Calculated properties

Cu3Sn (P63/mmc)
functional: MACE-MPA-0 (machine-learned potential)
volume: 14.5 Å³/atom
measured: Cu3Sn (Cmcm): volume = 14.29 Å³/atom (293 K, diffraction)

CdHgSTe (R3m)
functional: PET-OMat-S+D3(BJ) (machine-learned potential)
volume: 30.2 Å³/atom